Computed values

[PBEsol] TaTiRu2Rh2Co2 [Pmmm], +1.2% biaxial strain in the (001) plane: volume per atom = 13 Å³/atom
[PBE] NbW2Mo3 [Cmm2], (010) in-plane biaxial strain of -1.5%: volume per atom = 16 Å³/atom
[PBEsol] SRO [Imma], (001) in-plane biaxial strain of -1.5%: volume per atom = 12 Å³/atom; vs measured: unstrained SrRuO3 (Pnma): volume = 12.08 Å³/atom (diffraction)
[PBE] zinc-blende cadmium selenide, under an applied pressure of 8 GPa: volume per atom = 26 Å³/atom; vs measured: CdSe (P63mc) at ambient pressure: volume = 28.05 Å³/atom (diffraction)